{"compound": "GeH", "space_group": "P4_2/mmc, tetragonal", "method": "MACE-MPA-0 (machine-learned potential)", "atomic volume [Å³ per atom]": 12.1}
{"compound": "Mo3NbS8", "space_group": "Imm2, orthorhombic", "system": "-2.4% uniaxial strain along [100], other dimensions held", "method": "DFT-LDA", "remark": "doubtful", "DOS near EF (about ±0.4 eV) [states/eV per atom]": 0.245}
{"compound": "Mg3MnO6Zn2", "space_group": "P3m1, trigonal", "system": "P3m1 order with 12% unlike pairs", "method": "rigid-ion Morse (force field)", "atomic volume [Å³ per atom]": 12.2}
{"compound": "AgIn3", "space_group": "Immm, orthorhombic", "method": "DFT-LDA", "remark": "doubtful", "mean magnitude of the group velocity on the Fermi surface [10⁵ m/s]": 11.06}
{"compound": "Al2Se4Zn", "system": "two-dimensional (2D) nanosheet", "method": "GGA-PBE", "electron affinity [eV]": 3.69}
{"compound": "Mg2AsI", "space_group": "P3m1", "system": "-2.25% biaxial strain in the (10-10) plane, other dimensions held", "method": "r²SCAN", "calculated electronic band gap [eV]": 2.14}
{"compound": "rutile HfO2", "space_group": "P4_2/mnm, tetragonal", "system": "+3% biaxial strain in the (001) plane, other dimensions held", "method": "GGA-PBE", "lowest zone-centre optic mode frequency (negative when imaginary) [1/cm]": 90.01}
{"compound": "Ag3CoCu2", "space_group": "P4mm, tetragonal", "system": "at 1.5 GPa", "method": "GGA-PBE", "volumetric change [%]": -1.277}
{"compound": "Ca4PSbO", "space_group": "I4mm", "system": "+0.8% biaxial strain in the (001) plane", "method": "PBE+D3(BJ)", "electron effective mass [m_e]": 0.23}
{"compound": "ordered Ga0.5Al0.5Sb", "space_group": "P3m1, trigonal", "system": "-0.75% uniaxial strain along [11-20]", "method": "PBE+D3", "harmonic mean of the directional hole effective masses [m_e]": 0.104}
{"compound": "HfN6Ti3Zr2", "space_group": "Cm, monoclinic", "method": "WC", "DOS near EF (about ±0.4 eV) [states/eV per atom]": 0.372}
{"compound": "HgMg2SeTe2", "space_group": "P3m1, trigonal", "method": "PET-OMAD-S+D3(BJ) (machine-learned potential)", "atomic volume [Å³ per atom]": 30.1}
{"compound": "C4Ge2Si3Sn3", "space_group": "P3m1, trigonal", "method": "r²SCAN+rVV10", "DOS near EF (about ±0.4 eV) [states/eV per atom]": 0.264}
{"compound": "wurtzite InN", "space_group": "P63mc", "system": "-1.5% biaxial strain in the (0001) plane", "method": "GGA-PBEsol", "lowest zone-centre optic mode frequency (negative when imaginary) [1/cm]": 80.44}
{"compound": "Bi2S4Zn", "system": "two-dimensional (2D) nanosheet", "method": "HSEsol", "calculated minimum vertical band gap [eV]": 2.001}
{"compound": "SSeW", "system": "two-dimensional (2D) nanosheet", "method": "HSE03", "calculated minimum vertical band gap [eV]": 2.071}
{"compound": "α-SeSn", "method": "DFT-LDA", "formation energy [eV per atom]": -0.48, "expt.": "formation enthalpy -89.96 kJ/mol"}
{"compound": "ordered W0.5Mo0.5S2", "system": "two-dimensional (2D) nanosheet, +1.5% biaxial strain in its plane", "method": "Stillinger-Weber (force field)", "remark": "without LO-TO splitting", "maximum zone-center phonon frequency (no LO-TO splitting) [1/cm]": 498}
{"compound": "ordered Sn0.25Si0.25Ge0.5", "space_group": "P3m1, trigonal", "method": "optB86b-vdW", "calculated electronic band gap [eV]": 0.00}
{"compound": "BaO6SrZr2", "space_group": "Amm2, orthorhombic", "method": "SevenNet-l3i5+D3(BJ) (machine-learned potential)", "formation energy [eV per atom]": -3.30}
{"compound": "InAlAsBi", "space_group": "Pmm2", "system": "-1% biaxial strain in the (100) plane", "method": "GGA-PBEsol", "largest As–ligand distance in the first coordination shell [Å]": 2.654, "lattice strain Δd/d0 of the (100) planes [%]": 0.721}
{"compound": "AsBrHg2", "space_group": "R3m, rhombohedral", "system": "on the lattice of Hg2AsI", "method": "DFT-LDA", "remark": "without LO-TO splitting", "maximum zone-center phonon frequency (no LO-TO splitting) [1/cm]": 192}
{"compound": "NaCuS", "space_group": "P4/nmm", "system": "on the lattice of NaCuSe", "method": "GGA-PBEsol", "elastic stiffness coefficient c44 [GPa]": 23.10, "VRH Poisson's ratio": 0.186, "isotropic aggregate VP [km s⁻¹]": 3.409, "polycrystalline transverse sound velocity [km s⁻¹]": 2.118, "elastic-constant Debye temperature TD [K]": 263.2}
{"compound": "ordered AlSe0.75S0.25", "space_group": "P3m1, trigonal", "method": "r²SCAN+D3(BJ)", "atomic volume [Å³ per atom]": 24.0}
{"compound": "Cs2CuNbSe4", "space_group": "Fddd", "system": "+1.5% uniaxial strain along [001]", "method": "GGA-PBEsol", "cell length a [Å]": 5.725, "unit-cell parameter b [Å]": 14.38, "lattice parameter c [Å]": 25.55, "crystallographic density Dx [g/cm^3]": 4.663, "mean nearest-neighbour distance [Å]": 2.720, "shortest center-to-vertex distance in the Se coordination polyhedron [Å]": 2.410, "expt.": "Cs2CuNbSe4 (Fddd): a = 5.804, b = 14.486, c = 25.418 Å (293 K, diffraction, on the paper's own axes)"}
{"compound": "NbO4Yb", "space_group": "Cmmm, orthorhombic", "method": "PBE0", "remark": "4f levels left out", "calculated minimum vertical band gap [eV]": 4.577, "expt.": "NbO4Yb (C2/c): optical gap 4.9 eV (from a fit with excitons, not a Tauc plot, at room temperature, by diffuse reflectance, on a powder)"}
{"compound": "MnCl2", "space_group": "C2/m", "system": "-1% biaxial strain in the (001) plane", "method": "rev-vdW-DF2", "maximum local spin moment [μ_B]": 4.394, "energy relative to the unstrained structure [meV per atom]": 1.312, "average in-plane stress (tensile positive) [GPa]": -0.766}
{"compound": "Mn2CoSb", "space_group": "F-43m", "method": "MACE-MPA-0 (machine-learned potential)", "atomic volume [Å³ per atom]": 13.7}
{"compound": "PbS", "space_group": "P63mc", "method": "rev-vdW-DF2", "formation energy [eV per atom]": -0.60, "expt.": "PbS (Fm-3m): formation enthalpy -100.4 kJ/mol (298 K)"}
{"compound": "Se2Te2Zr5", "space_group": "C2/m, monoclinic", "system": "-1% biaxial strain in the (100) plane", "method": "DFT-LDA", "DOS near EF (about ±0.2 eV) [states/eV per atom]": 0.601, "energy relative to the unstrained structure [meV per atom]": 1.761, "average in-plane stress (tensile positive) [GPa]": -1.306}
{"compound": "ordered ZnS0.5Te0.5", "space_group": "P3m1, trigonal", "method": "GGA-PBEsol", "remark": "doubtful: the gap is so narrow that the bands may be inverted", "harmonic mean of the directional hole effective masses [m_e]": 0.217}
{"compound": "AgCuInPd", "space_group": "P3m1, trigonal", "method": "GGA-PBEsol", "lowest zone-centre optic mode frequency (negative when imaginary) [1/cm]": 71.10}